Simulation summary

* Cu₂GeSTe₂ in P3m1, no. 156: PET-MAD-S 1.6 (machine-learned potential) lowest Γ-point phonon frequency excluding acoustic modes (imaginary reported as negative) -104.4 cm-1
* Mg₃SeTe₂ in Imm2, no. 44: DFT (PBEsol) lowest Γ-point phonon frequency excluding acoustic modes (imaginary reported as negative) 49.07 cm-1, average high-frequency dielectric constant 5.381, n∞ (orientational average) 2.320
* Sn3Ge2SiN8 in Pm: mBJ effective mass of electrons 0.26 m_e
* Mn₃SrGe₄O₁₂ in Im3̄, no. 204: PBE+U E_f -2.15 eV atom⁻¹
* MoN in P63/mmc, -3% biaxial strain in the (0001) plane: PET-OMat-S (machine-learned potential) atomic volume 9.7 A^3/atom [expt.: unstrained MoN (P63mc): volume 10.01 Å³/atom (diffraction)]
* MgTi₁₁Si₈ (magnesium titanium silicide) in P4/m, no. 83, -1.6% biaxial strain in the (001) plane: DFT (PBE) lattice constant a 6.601 angstrom, unit cell dimension c 6.980 angstrom, crystal density 4.233 g/cm³, average nearest-neighbor distance ⟨dNN⟩ 2.489 angstrom, shortest Si nearest-neighbour distance 2.345 angstrom, longest Si–X distance (X = first-shell neighbor) 2.685 angstrom
* In₅AlP₆ (indium aluminum phosphide) in P4̄m2, no. 115, at 6 GPa: GW (G0W0 from PBEsol) computed minimum direct energy gap 1.975 eV
* ZnSeO3 in Pbca, +1.5% uniaxial strain along [100]: DFT (PBEsol) lattice constant a 6.288 angstrom, cell length b 11.89 angstrom, unit cell dimension c 7.250 angstrom, crystal density 4.713 g/cm³, average nearest-neighbor distance ⟨dNN⟩ 1.778 angstrom, shortest Se nearest-neighbour distance 1.714 angstrom [expt.: ZnSeO3 (Pbca): a = 6.225, b = 11.976, c = 7.188 Å (diffraction, on the paper's own axes); unstrained ZnSeO3 (orthorhombic): density 4.75 g/cm³ (calculated from X-ray cell)]
* Ga₆P₂As₃Sb in P3m1, no. 156, on the lattice of In6P2As3Sb: r2SCAN meta-GGA D(E) averaged from about 0.4 eV below to about 0.4 eV above EF 0.336 states/eV per atom
* Hf₂TiVN₄ (hafnium titanium vanadium nitride) in Cmmm, no. 65: DFT-LDA magnetic moment per atom 0.09 μB/atom
* ordered CdSe₀.₄Te₀.₆ in I4̄m2, no. 119: PET-OMAD-S+D3(BJ) (machine-learned potential) E_f -0.34 eV atom⁻¹
* ordered InP₀.₅Sb₀.₅ in P4̄m2, no. 115: r2SCAN+rVV10 atomic volume 29.9 A^3/atom
* intermetallic MnAu₂ in I4/mmm, no. 139: DFT (PBEsol) E_f -0.08 eV atom⁻¹
* CdHgZn₂S₄ (cadmium mercury zinc sulfide) in Cm, no. 8, -3.6% biaxial strain in the (010) plane, other dimensions held: PBE0@PBE computed electronic band gap 2.78 eV
* HfRu2TiO8 in Pmm2, on the lattice of HfZr2TiO8: DFT (PBEsol) computed minimum direct energy gap 0.385 eV
* intermetallic RuCoAl in I4mm, no. 107: LAK magnetic moment per atom 0.92 μB/atom
* Hf₂Ti₂CrC₅ (hafnium titanium chromium carbide) in R3̄m, no. 166: DFT (PBEsol) computed electronic band gap 0.00 eV
* sodium ferrite (NaFeO₂) in C2/m, no. 12, +0.75% biaxial strain in the (001) plane: LAK computed electronic band gap 1.37 eV
* TaCoNiSi₂ (tantalum cobalt nickel silicide) in I4̄m2, no. 119: r2SCAN+rVV10 D(E) averaged from about 0.2 eV below to about 0.2 eV above EF 0.584 states/eV per atom
* HfSi5N8 in Pm, +3.6% biaxial strain in the (001) plane, other dimensions held: GFN1-xTB (tight binding) (remark: doubtful) effective mass of electrons 5.34 m_e
* CuSnAl₂S₅ (copper tin aluminum sulfide) in P3m1, no. 156: rev-vdW-DF2 atomic volume 18.5 A^3/atom
* CuBiTe₂ (copper bismuth telluride) in R3̄m, no. 166: MS2 computed electronic band gap 0.00 eV
* HfNbN2 in C2/m: WC D(E) averaged from about 0.2 eV below to about 0.2 eV above EF 0.226 states/eV per atom
* iron monoaluminide (FeAl) in Pm3̄m, no. 221: DFT (PBEsol) D(E) averaged from about 0.2 eV below to about 0.2 eV above EF 1.071 states/eV per atom, spin polarisation of the electronic states near the Fermi level -72.64 %, G_Hill 110.0 GPa, Hill Young's modulus EH 276.8 GPa, C11 281.1 GPa, C12 145.5 GPa [expt.: Young's modulus 259 GPa (B2)]
* sinoite (disilicon dinitride oxide), +3% biaxial strain in the (010) plane, other dimensions held: r2SCAN meta-GGA mh* (harmonic average over directions) 1.931 m_e
* Ba₂TiZrO₆ (barium titanium zirconium oxide) in P4/mmm, no. 123, at 6 GPa: rigid-ion Morse (force field) atomic volume 13.4 A^3/atom
* SnPbSi6 in R3m, -0.5% biaxial strain in the (0001) plane: optB88-vdW atomic volume 24.1 A^3/atom
* intermetallic Cu₃Mn in Pmmm, no. 47: RPBE (remark: not the ground state) magnetic moment per atom 0.93 μB/atom
* AsSbSe₃, isolated sheet: HSE06 hybrid DFT (remark: doubtful) electron affinity (EA) 4.47 eV
* MnVO₃ (manganese vanadium oxide) in P2₁/c, no. 14: PBE+U lattice constant a 7.596 angstrom, cell length b 5.199 angstrom, unit cell dimension c 5.304 angstrom, conventional-cell β 90.30 degrees
* Ca3S2Se in P-6m2: SCAN mh* (harmonic average over directions) 0.744 m_e
* ordered In₀.₅Ga₀.₅As in P3m1, no. 156, on the lattice of InGaP2: DFT (PBE) computed minimum direct energy gap 0.169 eV [expt.: In0.5Ga0.5As (alloy, F-43m): band gap 0.72 eV (polycrystal, 300 K, direct, n = 5e16 to 2.5e18 cm-3, photoconductivity)]